optB88-vdW run on β-titanium finished: near-Fermi-level density of states (DOS, window half-width ≈ 0.2 eV) = 2.239 states/eV per atom, Fermi velocity averaged over the Fermi surface = 3.035 10⁵ m/s
PET-OMat-S (machine-learned potential) run on MoCuAl10 (space group R-3) finished: B0 = 103 GPa
optB86b-vdW run on monoclinic Ta3Ge4Si2 (space group C2) finished: near-Fermi-level density of states (DOS, window half-width ≈ 0.2 eV) = 0.385 states/eV per atom
PET-OMat-S (machine-learned potential) run on ferberite (ferrous tungstate) (space group P2/c), +1.6% uniaxial strain along [001], other dimensions held finished: energy difference ΔE with respect to the unstrained lattice = 2.267 meV per atom, uniaxial stress (+ tensile, − compressive) = 3.769 GPa
r2SCAN run on Na6CrO5 (space group Cmcm) finished: magnetization M = 0.2 μB/atom
PBEsol run on Sc (space group Fm-3m) finished: mass per unit volume = 3.167 g/cc, mean nearest-neighbor separation = 3.218 Å, a-axis length = 4.551 Å, avg. NN distance at the Sc site (12 neighbors) = 3.218 Å [experiment: a = 4.541 Å (diffraction); Sc (hex, P63/mmc): density 2.99 g/cm³]
PBE run on PtZrSSe3, ultrathin sheet, -1.5% biaxial strain in its plane (remark: doubtful) finished: ionization potential (IP) = 5.3 eV
PBE+D3(BJ) run on cubic ordered HgSe0.75S0.25 (space group P-43m), +1.2% biaxial strain in the (001) plane finished: volume per atom = 29 A^3/atom